DFT-HSE06 gives Sc2SiS (Cmcm) an average volume per atom of 18 Å³/atom.
HSE06+D3 gives TmGaS3 (Ama2) an average volume per atom of 24 Å³/atom.
DFT-r2SCAN gives FeRh7 (Fm-3m) an average volume per atom of 14 Å³/atom.
DFT-r2SCAN gives YAgAl2 (R-3m) an average volume per atom of 19 Å³/atom.
DFT-r2SCAN predicts that AgZn2AlTe4 (I-42m) has an average volume per atom of 30 Å³/atom.
DFT-r2SCAN predicts that MgIn3 (Pm-3m) has an average volume per atom of 24 Å³/atom.
r2SCAN+rVV10 gives Ag3Tl3P2 (R-3m) an average volume per atom of 24 Å³/atom.
r2SCAN+rVV10 gives ordered Bi2Se0.5S2.5 (P2_1/m) an average volume per atom of 26 Å³/atom.
DFT-r2SCAN predicts that La9Ni2In3 (P-3m1) has an average volume per atom of 32 Å³/atom.
DFT-r2SCAN gives DyNi3As2 (C2/m) an average volume per atom of 15 Å³/atom.
DFT-r2SCAN predicts that Hf2ReB2 (P4/mbm) has an average volume per atom of 13 Å³/atom.
DFT-r2SCAN predicts that Cd2TeO5 (P2_1/c) has an average volume per atom of 13 Å³/atom.
DFT-r2SCAN predicts that Cu4Hg8PdGa3S16 (I-4) has an average volume per atom of 22 Å³/atom.
r2SCAN+rVV10 gives mercurous tungstate (Hg2WO4) (C2/c) an average volume per atom of 16 Å³/atom.
DFT-r2SCAN gives Rb2Au12Sn7 (P-3) an average volume per atom of 23 Å³/atom.
DFT-r2SCAN gives LaCo10Ga3 (Fmm2) an average volume per atom of 13 Å³/atom.
DFT-r2SCAN gives SrTa4O11 (P6_322) an average volume per atom of 13 Å³/atom. Experiment gives it a volume of 13.05 Å³/atom (295 K, diffraction).
r2SCAN+rVV10 predicts that SnSe3 (P2_1/m) has an average volume per atom of 28 Å³/atom.
DFT-r2SCAN predicts that ScFe6Al6 (Immm) has an average volume per atom of 14 Å³/atom.
DFT-r2SCAN gives Th3Si2S (Immm) an average volume per atom of 26 Å³/atom.
DFT-HSE06 predicts that LuCuO3 (Pnma) has an average volume per atom of 11 Å³/atom.
HSE06+D3 gives ScSb15Br48 (Cm) an average volume per atom of 31 Å³/atom.
DFT-r2SCAN gives ScTiSn (P4/nmm) an average volume per atom of 22 Å³/atom.
r2SCAN+rVV10 predicts that Cs2ZnSe2 (Ibam) has an average volume per atom of 35 Å³/atom.